Simulation summary

According to PBE, B2 ruthenium monoaluminide has a unit cell dimension a of 3.003 Å, a ρ of 7.850 g/cm3 and a mean nearest-neighbor separation of 2.601 Å. Measurements on RuAl (Pm-3m) find a = 2.992 Å (diffraction) and a density of 7.87 g/cm³ (CsCl type (B2), theoretical density).
At the r2SCAN level, Sn2Si2SO7 (#8) shows a calculated smallest valence-to-conduction band gap at the same k-point of 1.547 eV.
At the MACE-MPA-0 (machine-learned potential) level, ordered Sn0.1Ge0.9 (#160) shows an elastic modulus C44 of 31.01 GPa, a ν_VRH of 0.281, a Vickers hardness (empirical model) of 5.315 GPa, a longitudinal wave speed cL in a polycrystal of 4.695 km/s, a shear sound speed (polycrystalline) of 2.592 km/s and a θD^el of 296.1 K.
At the PBE level, PdPtGeSi (#11) (biaxially strained by -0.5% in the (100) plane) shows an electronic density of states near the Fermi level (within about 0.2 eV) of 0.268 states/eV per atom.
According to AM05, Ba3SrTa2O9 (P-3m1) (-1% biaxial strain in the (11-20) plane) has a cell volume per atom of 15.3 Å³ per atom. Experiment gives unstrained Ba3SrTa2O9 (P63/mmc) a volume of 16.34 Å³/atom (diffraction).
At the PBEsol level, Ni2AgInSb (P3m1) shows a ρ of 9.191 g/cm3, a mean nearest-neighbor separation of 2.588 Å, a unit cell dimension a of 4.216 Å, a cell length c of 5.421 Å and a mean distance d_avg of the 11 nearest atoms from the Ag site of 2.845 Å.
At the PBEsol level, BaSrZr2O6 (Imm2) (at 16 GPa) shows a calculated bandgap energy of 3.69 eV.
According to PET-OMat-S (machine-learned potential), ordered Ge0.125Si0.875 (#160) (uniaxially strained by -3% along [0001]) has a cell volume per atom of 20.4 Å³ per atom.
According to PW91, GaB2N2P (#156) (P = 15 GPa) has an electron effective mass of 0.40 mₑ.
According to PBEsol, AuTe2I (#51) has a cell volume per atom of 29.9 Å³ per atom. In experiments on it, the volume is 30.24 Å³/atom (diffraction).
At the LDA level, ScAl2B5As8 (Cm) (remark: doubtful: it includes the strain energy of another functional's geometry) shows an enthalpy of formation of 0.05 eV/atom.
According to PBEsol, Ge7Si5 (#156) (biaxially strained by -3% in the (10-10) plane) has a strain energy of 22.59 meV atom⁻¹ and a mean in-plane stress σ∥ (positive = tensile) of -5.788 GPa.
According to PBEsol, PbGe (#216) (uniaxially strained by -0.8% along [111]) has a cell volume per atom of 31.2 Å³ per atom.
According to PBEsol, Zn2MgO3 (#156) (biaxially strained by +1.5% in the (10-10) plane) has a reciprocal of the direction-averaged inverse hole effective mass of 0.713 mₑ, a strain energy of 2.834 meV atom⁻¹ and a mean in-plane stress σ∥ (positive = tensile) of 2.704 GPa.
At the PBE+D3+SOC level, Cu3CsS2 (#164) (uniaxially strained by -4.5% along [1-100]) shows an electron effective mass of 0.46 mₑ.
According to HSE06@PBE, ordered Ga0.5In0.5N (#115) has a calculated bandgap energy of 1.33 eV. Experimentally, Ga0.5In0.5N (alloy, wurtzite, P63mc) has a band gap of 1.75 eV (film, 295 K, optical absorption).